DFT results

* Ag2In2Te3S (space group C2, monoclinic), p-type carriers: HSE06 + spin-orbit coupling S (900 K, doping 1e+18 cm⁻³) 611 μV K⁻¹, S (900 K, doping 1e+19 cm⁻³) 439 μV K⁻¹, S (900 K, doping 1e+20 cm⁻³) 253 μV K⁻¹, S (900 K, doping 1e+21 cm⁻³) 106 μV K⁻¹
* Gd3InN (space group Pm-3m, cubic): r2SCAN maximum phonon frequency 377 cm⁻¹, average phonon frequency ⟨ω⟩ 149 cm⁻¹, Debye temperature θD from the average phonon frequency 286 K, widest phononic band gap 140 cm⁻¹, energy of zero-point lattice vibrations 27.8 meV atom⁻¹, cV(298 K) 0.196 kJ/(kg K)
* InTaO4 (indium tantalate) (space group I4_1md, tetragonal): r2SCAN ε∞ 4.64, ionic part of the relative permittivity 33.0, index of refraction (n) 2.15, birefringence magnitude 0.079, sub-bandgap reflectance 0.134, electronic part of the polarisability (αel) 9.67 Å³ per formula unit
* La3AgSiSe7 (space group P6_3, hexagonal): r2SCAN V/N 26.2 Å³ per atom [measured: volume = 24.16 Å³/atom (diffraction)]
* ordered Mg0.5Zn0.5O (space group R-3m, rhombohedral), conduction electrons: HSE06 + spin-orbit coupling S (300 K, doping 1e+18 cm⁻³) -339 μV K⁻¹, S (300 K, doping 1e+19 cm⁻³) -157 μV K⁻¹, S (300 K, doping 1e+20 cm⁻³) -43 μV K⁻¹
* YbClF (space group P4/nmm), at 300 K: r2SCAN median group speed of heat-carrying modes in the direction of poorest heat conduction 1.5 km/s, median lifetime of heat-carrying phonons along the direction of lowest thermal conductivity 12 ps
* BiS2 (bismuth disulfide) (space group C2/m, monoclinic): r2SCAN+rVV10 and r2SCAN wavenumber of the most intense Raman band 278 cm⁻¹, area percentage of the strongest Raman peak 25, scattering efficiency of the strongest Raman-active phonon 11000 ×10⁻⁹ per cm per sr, Raman scattering efficiency integrated over the whole spectrum 46000 ×10⁻⁹ per cm per sr, average electronic contribution to the dielectric constant 11.93
* ZnBeTe2 (space group I-42d, tetragonal): r2SCAN+rVV10 and r2SCAN (remark: signs depend on the cell's orientation) piezoelectric stress coefficient e14 -0.10 C/m2, piezoelectric stress coefficient e36 -0.13 C/m2